Simulation summary

Ag2In2Se3S in Pm by LAK (remark: doubtful: it includes the strain energy of another functional's geometry) -> alloy formation enthalpy from the Pmn21 parent compounds AgInS2 and AgInSe2 -2.537 meV/atom
Cu3SbS4 in P-43m, no. 215 by SevenNet-l3i5 (machine-learned potential) -> bulk elastic modulus 68 GPa
TaCrC in P3m1, no. 156, biaxially strained by +1.5% in the (11-20) plane by PBEsol -> volume per atom 11.9 A^3/atom
SnMoS4 in R3m, no. 160 by LDA -> calculated band gap Eg 0.00 eV
Ga5Al3TeSe7 in P3m1, no. 156 by LDA -> directionally averaged hole effective mass (harmonic mean) 0.261 m₀
RaSrPd2O6 in P3m1, no. 156 by PBEsol -> bulk elastic modulus 66 GPa
Ba6S5Te in C2/m, no. 12, shear strain of +6.75% between the [001] and [010] directions by r²SCAN (remark: without LO-TO splitting) -> highest optical phonon frequency at Γ 221 1/cm
CdPt2Si2 in C2/m, on the lattice of MgPt2Si2 by PBEsol (remark: without LO-TO splitting) -> highest optical phonon frequency at Γ 435 1/cm
BaAg2Sn2 in Fmmm by HSE12s -> volume per atom 27.3 A^3/atom [experimental value: BaAg2Sn2 (I4/mmm): volume 26.26 Å³/atom (diffraction)]
SrCu2O2 in I41/amd, no. 141, biaxially strained by +1% in the (001) plane by rigid-ion Morse (force field) (remark: doubtful: it relaxed to a cell whose proportions differ from the given one's by over 8%) -> strain energy per atom 0.778 meV/atom, ⟨σ∥⟩ (tension positive) 0.891 GPa
Ta2VCN2 in Ama2 by SevenNet-l3i5 (machine-learned potential) -> lowest zone-center optical phonon frequency (negative if imaginary) 80.20 1/cm
In3GaSeS3 in Pm by HSE06 -> E_f -0.61 eV atom⁻¹